First-principles data

Measurements on Li6NBr3 (Fm-3m) find a volume of 17.59 Å³/atom (diffraction). Li<sub>6</sub>NBr<sub>3</sub> in I4/m was studied in PBEsol+D3(BJ), where its atomic volume equals 16.3 Å^3/atom. Au<sub>3</sub>Ag<sub>5</sub> in Pm was studied in GGA-PBE, where its atomic volume equals 18.1 Å^3/atom.